Computed values

## graphite (C) (P6<sub>3</sub>/mmc), free-standing 2D crystal, 3L
DFT (LDA) results
work function: 4.5 eV
experimental value: C (graphene monolayer, P63/mmc): work function = 4.4 eV (monolayer, UPS)

## Hf<sub>3</sub>S<sub>3</sub>TeSe<sub>2</sub>, free-standing 2D crystal
CHGNet 0.3.0 (machine-learned potential) results
remark: doubtful: the cell and its end members may not have kept one structure
energy of mixing from HfSTe and HfSSe as such sheets: -3.524 meV/atom